[AM05] wurtzite BP: calculated minimum direct band gap = 2.658 eV; vs experimental value: BP (F-43m): smallest direct gap = 4.25 eV (film, photo- and electroreflectance)